crystal & space group & case & functional & volume [Å³ per atom] & experiment \\
\hline
ordered Ge$_{0.875}$Sn$_{0.125}$ & Pmn2$_1$ & - & PBEsol & 24.2 & - \\
SrPdO2 & P4/mmm & - & MACE-MPA-0 (machine-learned potential) & 14.7 & - \\
W2SSe2Te & P3m1 & P3m1 order with 13% unlike pairs & r2SCAN+D3(BJ) & 20.9 & - \\
B2 AlNi & - & -1.5% (001) biaxial strain & PBEsol & 11.7 & unstrained AlNi (Pm-3m): volume 11.96 Å³/atom (diffraction) \\
CuLiO$_2$ & C2/m & - & PBEsol & 9.3 & - \\
Ir$_3$PtGeSi$_3$ & Pm & - & PBEsol & 14.6 & - \\
NbO$_2$F & Amm2 & - & SevenNet-0 (machine-learned potential) & 15.8 & - \\
In$_2$CS & R3m & +1% (0001) biaxial strain & PBEsol & 20.9 & - \\
Ni$_2$TaHf$_2$Si$_3$ & Cm & -2.4% (001) biaxial strain & SevenNet-0 (machine-learned potential) & 14.5 & - \\
AlCoMnSi & F$\bar{4}$3m & - & PBE & 11.2 & - \\
TaScO$_4$ & P$\bar{4}$m2 & - & PBE & 10.8 & - \\
In$_2$Ca$_3$P$_4$ & Pnnm & - & PBEsol & 23.2 & - \\
MnNi$_6$O$_8$ & R$\bar{3}$m & -0.5% (0001) biaxial strain & PBE & 9.6 & unstrained MnNi6O8 (Fm-3m): volume 9.60 Å³/atom (diffraction) \\
B2 TlCl & - & - & PBEsol & 26.6 & volume 29.68 Å³/atom (diffraction) \\
NbTaCN & P$\bar{6}$ & uniaxial strain ∥ [0001]: -1% & PBE & 11.9 & - \\
SnPbSSe & P3m1 & - & LDA & 26.3 & - \\